DFT results

crystal & symmetry & system & functional & remark & volume [Å^3/atom] & observed \\
\hline
P-gold(I) bromide & - & +1% uniaxial strain along [100] & PET-OMat-S+D3(BJ) (machine-learned potential) & - & 27.2 & unstrained AuBr (P42/ncm): volume 28.02 Å³/atom (diffraction) \\
VZrSiGe & Pmm2, #25 & - & PBEsol & - & 15.9 & - \\
HfTiO$_{4}$ (hafnium titanate) & Pmmm, #47 & +1.5% uniaxial strain along [010] & PET-OMat-S (machine-learned potential) & - & 11.9 & - \\
AlGa$_{6}$P$_{7}$ & R3m, #160 & - & PET-OMat-S+D3(BJ) (machine-learned potential) & - & 20.2 & - \\
Ni$_{3}$ZnO$_{4}$ & R$\bar{3}$m, #166 & - & PBEsol & - & 9.0 & - \\
MoTiZr$_{2}$N$_{4}$ & I$\bar{4}$m2, #119 & -1% biaxial strain in the (001) plane & PBEsol & - & 10.5 & - \\
CsCl (cesium chloride) & Pm$\bar{3}$m, #221 & - & AM05 & - & 35.2 & volume 34.84 Å³/atom (diffraction) \\
InGaSeTe & R3m & +1.2% biaxial strain in the (0001) plane & PET-OMat-S+D3(BJ) (machine-learned potential) & - & 30.0 & - \\
Ni$_{3}$PtGe$_{2}$Si$_{2}$ & Pm, #6 & -0.5% biaxial strain in the (001) plane & PBE & - & 13.7 & - \\
rhombohedral perovskite lanthanum aluminate & - & at 2 GPa & PET-OMAD-S (machine-learned potential) & - & 10.9 & LaAlO3 (R-3c) at ambient pressure: volume 11.05 Å³/atom (diffraction) \\
SnZrTe$_{4}$ & P$\bar{4}$m2, #115 & - & PBE & - & 33.0 & - \\
CoIr & R$\bar{3}$m, #166 & +0.8% uniaxial strain along [11-20] & LDA & not the ground state & 12.1 & - \\